First-principles data

compound  symmetry  system  theory  remark  result  experiment
rhombohedral CdZnTe$_2$  R3m  (11-20)-oriented surface, film thickness 6.6 Å  PET-MAD-S 1.6 (machine-learned potential)  -  γ$_{surf}$ 0.32 J/m^2  -
monoclinic CoPdGe$_2$  P2$_1$  (001)-oriented surface, film thickness 9.7 Å  LDA  -  WF 4.66 eV  -
trigonal GaBP$_2$  P3m1  -  PBE  -  min. optical phonon freq. at Γ (imag. as negative) 120.0 cm-1  -
cubic Fe$_3$Mo  Fm-3m  -  SevenNet-0 (machine-learned potential)  -  volume 12.3 Å³/atom  -
LiNbO2  P63/mmc  (11-20) surface, 4.4 Å film  PET-OMat-S (machine-learned potential)  -  γ$_{surf}$ 1.88 J/m^2  -
orthorhombic In$_2$SeS  Pmn2$_1$  -  LDA  -  computed bandgap energy 0.48 eV  -
Ge5Si  Imm2  -  HSE06@PBE  -  computed bandgap energy 0.89 eV  -
tetragonal Pd$_2$Si  I4/mmm  +1.5% biaxial strain in the (001) plane  PW91  -  DOS near E$_F$ (about ±0.4 eV) 0.419 states/eV per atom  -
α-Sr$_3$P$_2$O$_8$  R-3m  neutral Sr monovacancy (V$_\text{Sr}$) (6-fold site), relative to the pure elements, supercell of 52 atoms  PBEsol  -  E$_f$ 10.58 eV  -
InAl$_6$  -  (100) surface slab, roughly 14 Å in thickness, a {221} face of the cubic parent, outermost aluminum substituted with gallium  PBEsol  -  DOS near E$_F$ (about ±0.2 eV) 0.421 states/eV per atom  -
tetragonal ZnIn$_2$S$_4$  I4$_1$/amd  neutral S monovacancy (V$_\text{S}$), relative to the pure elements, supercell of 28 atoms  LAK  doubtful: it includes the strain energy of another functional's geometry  E$_f$ 2.91 eV  -
monoclinic RhCuAl$_2$  C2/m  (010)-oriented surface, film thickness 7.1 Å  PET-MAD-S 1.6 (machine-learned potential)  -  γ$_{surf}$ 1.81 J/m^2  -
monoclinic TiVTe$_4$  P2/m  nanosheet, 2L  rVV10  -  WF 5.06 eV  -
Si3CGe2  Cm  B substituting for C (site 2 of 2), 8.33% B  PBEsol  -  DOS near E$_F$ (about ±0.4 eV) 0.130 states/eV per atom  -
trigonal CdAs$_2$O$_6$  P-31m  (11-20)-oriented surface, film thickness 4.9 Å  PBEsol  -  ⟨d$_{NN}$⟩ 1.799 Å; vertical distance between the film's topmost and bottommost nuclei 4.266 Å; shortest interatomic contact 1.683 Å  -
famatinite (Cu$_3$SbS$_4$)  -  neutral Cu on the S site (Cu$_\text{S}$), relative to the pure elements, supercell of 32 atoms  rev-vdW-DF2  doubtful: it includes the strain energy of another functional's geometry  E$_f$ 1.66 eV  -
double perovskite Ba$_2$ZnMoO$_6$  -  (110)-oriented surface, film thickness 11.6 Å  r2SCAN  -  ionization energy 5.69 eV  -
orthorhombic InAl$_2$SbAs$_2$  Imm2  (100)-oriented surface, film thickness 10.5 Å  HSE06  -  E$_{vac}$ − E$_{CBM}$ 4.09 eV  -
rock-salt RbBr  Fm-3m  neutral Rb monovacancy (V$_\text{Rb}$), calculated in a cell of 32 atoms  PBE  doubtful  total magnetic moment per cell 0.992 μB  -
orthorhombic Zn$_3$SO$_2$  Cmc2$_1$  (110)-oriented surface, film thickness 10.4 Å  PBE0@PBE  -  ionization energy 7.94 eV  -
MnSnO3  R3c  -  PBEsol  not the ground state  volume 12.0 Å³/atom  MnSnO3 (R-3): volume = 12.02 Å³/atom (diffraction)
Na2AlInSi4O12  C2  -  PBE+D3  doubtful: it includes the strain energy of another functional's geometry  ΔE$_f$ -2.66 eV atom⁻¹  -
tetragonal Ga$_2$Al$_3$PAs$_4$  I-4m2  (100)-oriented surface, film thickness 8.0 Å  PBEsol  -  ionization energy 5.25 eV  -
rhombohedral PbCdSSe  R3m  (11-20)-oriented surface, film thickness 10.4 Å  PBE  doubtful: it includes the strain energy of another functional's geometry  γ$_{surf}$ 0.21 J/m^2  -